First-principles data

Pt3AgCu4 (space group Pmm2) by HSE06 => average volume per atom 14.0 Å³/atom
trigonal SnLi6Si2F18 (space group P3, trigonal) by PBEsol => average volume per atom 10.5 Å³/atom
Ca2LaRh (space group Cmcm) by PET-OMAD-S (machine-learned potential) => average volume per atom 30.4 Å³/atom
triclinic MgHgCd2Te4 (space group P1, triclinic) by PBEsol => average volume per atom 34.1 Å³/atom
tetragonal ZnCo2Sc3 (space group P4/mmm, tetragonal) by MACE-MPA-0 (machine-learned potential) => average volume per atom 16.5 Å³/atom
tetragonal CdAs2 (cadmium diarsenide) (space group I4_122, tetragonal) by r2SCAN => average volume per atom 25.5 Å³/atom
BaSrHfS4 (space group Cmmm) by PET-OMat-S (machine-learned potential) => average volume per atom 27.0 Å³/atom
hexagonal SnPt3 (space group P6_3/mmc, hexagonal) by r2SCAN => average volume per atom 16.4 Å³/atom [experiment: SnPt3 (Pm-3m): volume 16.00 Å³/atom (diffraction)]
orthorhombic Ru4Cs2AsP3 (space group Amm2, orthorhombic) by PBEsol => average volume per atom 22.5 Å³/atom
orthorhombic Au2PdHf (space group Pmmn, orthorhombic) by r2SCAN => average volume per atom 17.2 Å³/atom
Ga2SiSe (space group I-42d) by r2SCAN => average volume per atom 23.1 Å³/atom
tetragonal ZnTiSc2N (space group P4/mmm, tetragonal) by r2SCAN => average volume per atom 15.8 Å³/atom